Within vdW-DF2, Ag2Al (Cmmm) is found to have a DOS near E<sub>F</sub> (about ±0.2 eV) of 0.336 states/eV per atom.
Within r2SCAN meta-GGA, MgHg4SSe4 (R3m) is found to have a mean atomic volume of 28.2 A^3/atom.
Within HSE06 hybrid DFT, Au2CdSiS3Te (Cm) is found to have a calculated lowest direct band-gap energy E<sub>dir</sub> of 1.356 eV.
Within HSE06 hybrid DFT, bismuth oxyselenide (Bi<sub>2</sub>O<sub>2</sub>Se) (I4/mmm) (remark: without LO-TO splitting) is found to have a highest phonon wavenumber at q = 0 (without LO–TO splitting) of 438 1/cm.
Within r2SCAN meta-GGA, Rb<sub>2</sub>AgRhF<sub>6</sub> (Fm-3m) is found to have a mean atomic volume of 16.3 A^3/atom.
Within DFT-LDA, NiAs-type magnesium telluride (P6<sub>3</sub>/mmc) (+3% equibiaxial strain in (11-20)) is found to have a calculated lowest direct band-gap energy E<sub>dir</sub> of 1.696 eV. Measurements on unstrained MgTe (zincblende, F-43m) find a band gap of 3.4 eV (direct, low temperature).
Within HSE06 hybrid DFT, PtAl<sub>4</sub> (R-3m) (keeping the NiAl<sub>4</sub> lattice) is found to have a DOS near E<sub>F</sub> (about ±0.2 eV) of 0.274 states/eV per atom.
tetragonal silicon disulfide (+1% uniaxial strain parallel to [100]) was studied in HSE06 hybrid DFT, where its calculated energy gap equals 4.25 eV.
ordered MgTe<sub>0.75</sub>Se<sub>0.25</sub> (Amm2) was studied in DFT-LDA (remark: doubtful: it includes the strain energy of another functional's geometry), where its formation energy from the elements equals -0.88 eV/atom.
K<sub>3</sub>AgO<sub>2</sub> (Ibam) was studied in HISS+SOC, where its calculated energy gap equals 3.65 eV.
Within DFT (PBEsol), Rh<sub>2</sub>Al<sub>2</sub>Sn (P-3m1) is found to have a lowest zone-center optical phonon frequency (negative if imaginary) of 121.9 1/cm.
Ba<sub>4</sub>Pt (P2/m) was studied in DFT (PBEsol), where its DOS near E<sub>F</sub> (about ±0.2 eV) equals 0.789 states/eV per atom, its G<sub>H</sub> equals 6.01 GPa, its E<sub>VRH</sub> equals 15.41 GPa, its Hill-averaged Poisson ratio equals 0.282, its aggregate compressional wave velocity V<sub>P</sub> equals 2.012 km/s and its polycrystalline transverse sound velocity equals 1.108 km/s.
Within DFT (PBEsol), lautite (CuAsS) (remark: without LO-TO splitting) is found to have a highest phonon wavenumber at q = 0 (without LO–TO splitting) of 364 1/cm.
Within PET-MAD-S 1.6 (machine-learned potential), spinel magnesium orthosilicate (-1.5% uniaxial strain parallel to [111]) is found to have a mean atomic volume of 9.3 A^3/atom. As measured, unstrained Mg2SiO4 (Fd-3m) has a volume of 9.36 Å³/atom (diffraction).
Within WC, Rb<sub>3</sub>TaTeSePo<sub>2</sub> (Cm) is found to have a mean atomic volume of 40.8 A^3/atom.
Within HSE06 hybrid DFT, ilmenite-type CuVO3 (R-3) is found to have a calculated lowest direct band-gap energy E<sub>dir</sub> of 1.790 eV.